Formula & Symmetry & Method & Remark & Result & experiment \\
\hline
geikielite (MgTiO3) & R-3 & DFT (LDA) & without LO-TO splitting & maximum zone-center phonon frequency (no LO-TO splitting) 718 1/cm & highest zone-centre phonon = 714 cm⁻¹ (powder, 293 K, Raman spectroscopy) \\
rock-salt TiC & Fm-3m & SCAN & - & ΔE$_f$ -0.97 eV/atom & formation enthalpy = -184.1 kJ/mol (298.15 K, oxygen bomb calorimetry) \\
Na$_3$VB$_6$O$_{13}$ & P2$_1$2$_1$2$_1$, orthorhombic & hybrid DFT (HSE06) & it relaxed far from the starting structure & calculated bandgap 5.40 eV & - \\
Yb & Fm$\bar{3}$m, cubic & hybrid DFT (HSE06) & - & volume per atom 43.9 Å³/atom & Yb (P63/mmc): volume = 41.63 Å³/atom (diffraction) \\